DFT results

crystal  symmetry  system  theory  result  experiment
CaCdHf2O6  Imm2  -  MACE-MPA-0 (machine-learned potential)  isotropic shear modulus μ (Hill approximation) 84.05 GPa; Hill Young's modulus E<sub>H</sub> 216.3 GPa; Poisson's ratio from the Hill-averaged bulk and shear moduli 0.287; longitudinal sound velocity v<sub>l</sub> (polycrystalline) 6.032 km s⁻¹; isotropic aggregate V<sub>S</sub> 3.300 km s⁻¹; θ<sub>D</sub> from the mean sound velocity 465.6 K  -
CoZrSi<sub>2</sub>  R-3m  -  PET-OMat-S (machine-learned potential)  isotropic shear modulus μ (Hill approximation) 97.30 GPa; Hill Young's modulus E<sub>H</sub> 242.8 GPa; single-crystal elastic constant C11 330.2 GPa; single-crystal elastic constant C12 131.0 GPa; single-crystal elastic constant C13 64.54 GPa; single-crystal elastic constant C33 281.5 GPa  -
Mo<sub>2</sub>ScInO<sub>8</sub>  P-3m1  -  BLYP  enthalpy of formation -2.46 eV atom⁻¹  -
A15 V3Sn  Pm-3n  -1% uniaxial strain along [110]  r2SCAN+rVV10  computed E<sub>gap</sub> 0.00 eV  unstrained V3Sn (Pm-3n): band gap 0 eV (a metal, no gap)
rhombohedral Bi<sub>2</sub>Te<sub>3</sub>  R-3m  -  r2SCAN+D3(BJ)  lattice parameter along the a axis 4.391 angstrom; unit-cell parameter c 31.41 angstrom; volumetric mass density 7.605 g/cm3; mean NN distance 3.098 angstrom; minimum pair distance r<sub>min</sub> around Bi sites 3.059 angstrom  a = 4.383, c = 30.487 Å (293 K, maximum-melting composition, slightly Bi-rich), density 7.815 g/cm³ (tellurobismuthite)
HfSTe  P-6m2  -  r2SCAN+rVV10  computed E<sub>gap</sub> 0.00 eV  -
CdGe<sub>2</sub>Br<sub>6</sub>  C2/m  -  DD-RSH-CAM+SOC  computed E<sub>gap</sub> 3.83 eV  -
In2Ga2AlSb5  Imm2  -  r2SCAN  CBM effective mass 0.03 mₑ  -
MoTa<sub>7</sub>  Cmmm  -2.4% biaxial strain in the (010) plane  optPBE-vdW  V/N 17.7 Å3/atom  -
Zr<sub>2</sub>Rh  I4/mcm  -  r2SCAN  V/N 19.9 Å3/atom  -
AgLuBa<sub>2</sub>O<sub>4</sub>  P4/mmm  on the lattice of Ba2ScAgO4  DD-r2SCANH  computed E<sub>gap</sub> 3.10 eV  -
CoAl  P213  -  PET-OMat-S (machine-learned potential)  ω<sub>max</sub>(Γ) of the simulation cell 398.8 cm⁻¹  -